Computed values

InPt₅Co₄ (P4/mmm) | PET-OMat-S (machine-learned potential) | V/N 14.4 Å^3/atom
Cs2LiYI6 (Fm-3m) | MACE-MPA-0 (machine-learned potential) | V/N 44.5 Å^3/atom
AuCu3-type Sn₃Gd | MACE-MPA-0 (machine-learned potential) (remark: not the ground state) | V/N 26.4 Å^3/atom [observed: volume 25.46 Å³/atom (diffraction)]
Zr2InN (P63/mmc), +0.8% biaxial strain in the (0001) plane | SevenNet-0 (machine-learned potential) | V/N 17.8 Å^3/atom
Hf3GeO (Cmcm), -2.4% uniaxial strain along [100] | PBEsol | V/N 15.8 Å^3/atom
V₂ZnO₄ (I4₁/amd) | PBEsol | V/N 10.3 Å^3/atom [observed: V2ZnO4 (Fd-3m): volume 10.62 Å³/atom (diffraction)]
Pt3Al (Pm-3m), -2% biaxial strain in the (111) plane | r2SCAN | V/N 14.4 Å^3/atom
Al₃CuAgNi₃ (Pmm2) | TM | V/N 12.6 Å^3/atom
BaNiO3-type TiBaSe₃, +2% [0001] uniaxial strain | r2SCAN | V/N 26.7 Å^3/atom
In₄AgNi₇ (Imm2) | PBEsol | V/N 14.1 Å^3/atom
TaMg₂O₃ (P-3m1) | rSCAN | V/N 9.6 Å^3/atom
MgCaRb₂Sb₂ (P-4m2) | r2SCAN | V/N 37.5 Å^3/atom
PdCu4Ni2 (P-1) | PET-OMat-S (machine-learned potential) | V/N 12.0 Å^3/atom
FeNi (P4₂/mmc), input space group Pmmm, No. 47 | PBEsol | V/N 10.8 Å^3/atom [observed: FeNi (P4/mmm): volume 11.49 Å³/atom (diffraction)]
SrGeOSe₂ (P2₁2₁2₁) | r2SCAN | V/N 24.9 Å^3/atom
Li₂CoMn (P4/mmm) | HSE06 (remark: doubtful) | V/N 15.1 Å^3/atom